Simulation summary

formula & symmetry & theory & result & observed \\
\hline
Ta$_3$C$_2$N & R$\bar{3}$m & r²SCAN & volume 10.9 Å³/atom & - \\
PbPdSm & P$\bar{6}$2m & GGA-PBE & volume 24.0 Å³/atom & - \\
Na3MnSnP3 & P-4m2 & r²SCAN & magnetic moment 0.00 μB/atom & - \\
BiMnK & P4/nmm & GGA-PBE & theoretical band gap 0.53 eV & - \\
InCsBr$_3$ & P2$_1$/c & r2SCAN+rVV10 & volume 40.5 Å³/atom & - \\
Ta$_2$SiTe$_2$ & R3m & r²SCAN & magnetic moment 0.00 μB/atom & - \\
CaH$_3$N & P2$_1$2$_1$2$_1$ & G₀W₀@r2SCAN & least direct gap by G0W0 from r2SCAN 5.82 eV; excess of the least direct gap over the band gap by G0W0 from r2SCAN 0.02 eV & - \\
BeCN2 & R3m & DD-r2SCANH & excess of the least direct gap over the band gap by DD-r2SCANH 1.94 eV & - \\
MnBaO$_2$ & I$\bar{4}$2d & r2SCAN+U & theoretical least direct gap 2.79 eV & - \\
Gd$_3$RbO$_4$F$_2$ & P$\bar{3}$ & r2SCAN+rVV10 & density 6.89 g/cm³; energy above competing phases 80 meV/atom; cohesive energy 6.33 eV/atom & - \\
Ac$_2$S$_3$ & Pnma & HSE06 & theoretical least direct gap 2.11 eV & - \\
Yb2FeP2 & P63/mmc & r²SCAN & largest atomic moment 2.61 μB; magnetisation 0.00 T; size of the spin polarisation at Fermi level 0.0 %; lead of parallel spins over the best other order -45.5 meV per magnetic atom & - \\
orthorhombic Sb$_2$S$_3$ & - & a fit to the RPA's screening (on r2SCAN's bands) & inverse range of the screening 1.24 Å⁻¹ & - \\
WMg$_3$N$_4$ & P2/c & HSE06 & theoretical band gap 2.46 eV & - \\
LiNaO & C2/m & r²SCAN & volume 11.0 Å³/atom & - \\
BiCdSe2I & C2/m & r2SCAN+rVV10 & volume 29.1 Å³/atom & volume 29.18 Å³/atom (293 K, diffraction) \\